- MoCrC2 (P6_3/mmc): DFT-PBEsol calculated band gap Eg 0.00 eV
- Na6CS (Pmmm), under an applied pressure of 4.5 GPa: DFT-PBEsol lattice parameter a 4.576 Å, b-axis length 4.939 Å, unit-cell parameter c 7.927 Å, crystallographic density Dx 1.687 g/cm3, nearest-neighbor distance averaged over all atoms 2.455 Å, smallest first-neighbour distance of sodium 2.401 Å
- HfMoN2 (P-3m1): DFT-PBEsol bulk modulus K 315 GPa
- TaNb3Se8 (P2/m), +1.5% (100) biaxial strain: DFT (r2SCAN) longest Nb bond length in the first coordination shell 2.690 Å, relative change in the (100) interplanar spacing -1.381 %
- PdAuCu2Sn2 (Cmmm): DFT-PBEsol (remark: doubtful) near-Fermi-level density of states (DOS, window half-width ≈ 0.4 eV) 0.337 states/eV per atom
- KNa2NiO3 (Cmcm): PBE+U atomic volume 14.9 Å3/atom
- Na2MgZnAs2 (P-4m2), +2% (001) biaxial strain: HSE06@PBE calculated band gap Eg 1.25 eV
- monoclinic sodium hydroxide, ε = -3% along [100], all other strain components zero: PBE+D3(BJ) calculated smallest valence-to-conduction band gap at the same k-point 3.001 eV
- tetragonal hafnia, -2% (110) biaxial strain: CHGNet 0.3.0+D3(BJ) (machine-learned potential) (remark: without LO-TO splitting) top zone-centre optical mode 689 1/cm; vs expt.: unstrained HfO2 (monoclinic, P21/c): highest zone-centre phonon 774 cm⁻¹ (highest Raman-active mode, Raman spectroscopy)
- InScO3 (P6_3/mmc), with the lattice vectors of InAlO3: DFT-PBE calculated smallest valence-to-conduction band gap at the same k-point 3.264 eV
- GeC5Si2 (Cm), [100] axis strained uniaxially by +1%: DFT (r2SCAN) lattice parameter a 9.963 Å, b-axis length 2.989 Å, unit-cell parameter c 5.216 Å, crystallographic density Dx 4.095 g/cm3, nearest-neighbor distance averaged over all atoms 1.749 Å, smallest first-neighbour distance of carbon 1.581 Å
- Ga2AlPAs2 (Cm): GFN1-xTB (tight binding) atomic volume 22.7 Å3/atom
- WReSe4 (P2_1/m), under an applied pressure of 6 GPa: PBE+D3(BJ) longest W bond length in the first coordination shell 2.772 Å, relative volume variation -8.309 %
- alpha-titanium (P6_3/mmc), -1% (0001) biaxial strain: MEAM (force field) strain energy Es 2.358 meV/atom, average in-plane stress (tensile positive) -2.219 GPa
- Si4Ge3Sn (Pm), +2% biaxial strain in the (001) plane: DFT-PBEsol longest Sn bond length in the first coordination shell 2.656 Å, relative change in the (001) interplanar spacing -0.951 %
- Sn3SSe5, freestanding sheet: LAK (remark: doubtful) conduction band minimum below the vacuum level 5.16 eV
- HfSn3O8 (I-42m), under an applied pressure of 2.5 GPa: r2SCAN+rVV10 electron effective mass 0.26 m_0
- B1 rubidium bromide: optB88-vdW atomic volume 40.9 Å3/atom; vs expt.: volume 40.65 Å³/atom (diffraction)
- Hf3Sn3N8 (R3): DFT-PBEsol frequency of the lowest Γ-point optical mode (negative values denote imaginary frequencies) 58.29 1/cm
- Co2Ag3Cu11 (P3m1): MACE-MPA-0 (machine-learned potential) heat of formation 0.15 eV atom⁻¹
- niobium phosphide (NbP) (I4_1md), [001] axis strained uniaxially by +1%: DFT-PBEsol atomic volume 15.6 Å3/atom
- CdZnO2 (Pmc2_1): DFT-PBEsol calculated band gap Eg 0.00 eV
- germanium selenide (GeSe) (Fm-3m), with the lattice vectors of SnSe: DFT-PBEsol nearest-neighbor distance averaged over all atoms 2.973 Å, ⟨dNN⟩ (Ge site, 6-fold coordination) 2.973 Å
- RuPt (P4/mmm), -1.6% (001) biaxial strain: WC atomic volume 14.0 Å3/atom